DFT results

Q: What does r2SCAN meta-GGA give for tetragonal Sr2Zn2OSe2F2 (No. 139)?
A: The atomic volume is 17.4 A^3/atom.

Q: What does HSE06 hybrid DFT give for orthorhombic Ga2Al2PAs3 (No. 42)?
A: The atomic volume is 22.2 A^3/atom.

Task: estimate the HSE06 hybrid DFT result for ReO3-type tungstia.
Answer: atomic volume 13.5 A^3/atom
Measurements on WO3 (P21/c) find a volume of 13.24 Å³/atom (diffraction).

Q: What does r2SCAN meta-GGA give for CaScAu2Ga2 (P-3m1) (at 4 GPa)?
A: The atomic volume is 19.1 A^3/atom.

Task: estimate the DFT (PBEsol) result for tetragonal SrLu2S2H4 (No. 139).
Answer: atomic volume 14.1 A^3/atom

Task: estimate the DFT-LDA result for alpha-cadmium diphosphide.
Answer: atomic volume 22.2 A^3/atom
In the lab, it shows a volume of 23.07 Å³/atom (diffraction).

Q: What does rev-vdW-DF2 give for monoclinic InSe (C2/m)?
A: The atomic volume is 26.9 A^3/atom.

Q: What does SevenNet-0 (machine-learned potential) give for YScSi2 (Amm2)?
A: The atomic volume is 20.1 A^3/atom.

Q: What does MS-B86bl give for chalcopyrite beryllium silicon nitride?
A: The atomic volume is 8.5 A^3/atom.
When BeSiN2 (Pna21) is measured, the volume is 8.36 Å³/atom (diffraction).

Task: estimate the MACE-MPA-0 (machine-learned potential) result for Au7Co (Fm-3m) (remark: not the ground state).
Answer: atomic volume 17.4 A^3/atom

Q: What does rVV10 give for monoclinic LiSeO3F (No. 12)?
A: The atomic volume is 13.8 A^3/atom.

Q: What does OFR2 give for tetragonal BaRuAs (No. 129) (+1% biaxial strain in the (001) plane)?
A: The atomic volume is 28.5 A^3/atom.

Q: What does HSE06 hybrid DFT give for tetragonal MnAg2SnTe4 (No. 121)?
A: The atomic volume is 33.4 A^3/atom.

Task: estimate the r2SCAN meta-GGA result for orthorhombic MgAu3B (No. 38).
Answer: atomic volume 16.6 A^3/atom

Task: estimate the DFT-LDA result for orthorhombic H2HgNCl (No. 51).
Answer: atomic volume 13.8 A^3/atom

Q: What does r2SCAN meta-GGA give for orthorhombic YScPdPt (No. 38)?
A: The atomic volume is 20.5 A^3/atom.

Q: What does HSE06 hybrid DFT give for tetragonal InAs (indium monoarsenide) (No. 87)?
A: The atomic volume is 23.5 A^3/atom.
In experiments on InAs (F-43m), the volume is 27.79 Å³/atom (diffraction).

Q: What does WC give for hexagonal Ti2PtPdGa2 (No. 187) (at 8 GPa)?
A: The atomic volume is 14.3 A^3/atom.

Task: estimate the MACE-MPA-0 (machine-learned potential) result for rhombohedral Zr2AsP (No. 160).
Answer: atomic volume 19.4 A^3/atom

Task: estimate the MACE-MPA-0 (machine-learned potential) result for B4PAs2Sb (R3m).
Answer: atomic volume 14.5 A^3/atom

Task: estimate the r2SCAN meta-GGA result for tetragonal Nb3W2Al (No. 123).
Answer: atomic volume 16.8 A^3/atom

Task: estimate the HSE06 hybrid DFT result for monoclinic SrAl2O4 (strontium monoaluminate) (No. 5).
Answer: atomic volume 13.9 A^3/atom
In experiments on SrAl2O4 (P21), the volume is 13.71 Å³/atom (diffraction).

Q: What does DFT (PBEsol) give for orthorhombic Ca2AsSb2 (No. 71)?
A: The atomic volume is 26.3 A^3/atom.

Q: What does SCAN give for cubic TiRuNiAl (No. 216)?
A: The atomic volume is 13.0 A^3/atom.